First-principles data

Experimentally, Li3N (P6/mmm) has a volume of 11.36 Å³/atom (diffraction). According to SCAN, alpha-lithium nitride has a V/N of 10.8 Å^3/atom.
When Rh (Fm-3m) is measured, a = 3.796 Å (fcc, 293 K, X-ray diffraction). At the r2SCAN+D3 level, face-centered cubic rhodium shows an a-axis length of 3.784 Å.
According to vdW-DF-cx, YNiAl2 intermetallic (Cmcm, No. 63) has an enthalpy of formation of -0.67 eV atom⁻¹.
At the hybrid DFT (HSE06) level, As1 Cs3 Nb2 Se11 (Cc, No. 9) (at the r2SCAN+rVV10 geometry) shows a computed smallest direct gap of 2.05 eV.
According to DFT (r2SCAN), Sc2Al intermetallic (P63/mmc, No. 194) has an enthalpy of formation of -0.38 eV atom⁻¹.
At the hybrid DFT (HSE06) level, pyrite-type nickel diselenide (Pa-3, No. 205) shows a computed VBM–CBM gap of 1.72 eV.
In the lab, Ba2 In1 Sb1 Se5 (Cmc21) shows a = 4.305, b = 18.968, c = 13.034 Å (153 K, diffraction, on the paper's own axes). At the vdW-DF3-opt2 level, Ba2 In1 Sb1 Se5 (Cmc21, No. 36) shows an a-axis length of 4.313 Å, a lattice parameter b of 18.992 Å and a cell parameter along the c axis of 13.084 Å.
In experiments on Ba3MgTa2O9 (P-3m1), a = 5.782, c = 7.067 Å (trigonal). According to HSE06+D3, 1:2 ordered perovskite barium magnesium tantalate has an a-axis length of 5.717 Å and a cell parameter along the c axis of 7.027 Å.
At the hybrid DFT (HSE06) level, chalcopyrite zinc germanium arsenide (I-42d, No. 122) shows a bulk modulus K of 69 GPa.
In the lab, YAl3 (P63/mmc) shows a = 6.276, c = 4.582 Å (Ni3Sn type, single crystal, X-ray diffraction). At the PBE0 level, D019 YAl3 (P63/mmc) shows an a-axis length of 6.257 Å and a cell parameter along the c axis of 4.625 Å.
In the lab, Mg(OH)2 (P-3m1) shows a formation enthalpy of -924.54 kJ/mol, or -1.9164 eV/atom (298.15 K). According to PBE+D3, brucite Mg(OH)2 (P-3m1) has an enthalpy of formation of -1.79 eV atom⁻¹.
Measurements on Cr2AlC (P63/mmc) find a = 2.86, c = 12.82 Å (H phase). According to r2SCAN+D4, chromium aluminum carbide MAX phase (P63/mmc, No. 194) has an a-axis length of 2.842 Å and a cell parameter along the c axis of 12.752 Å.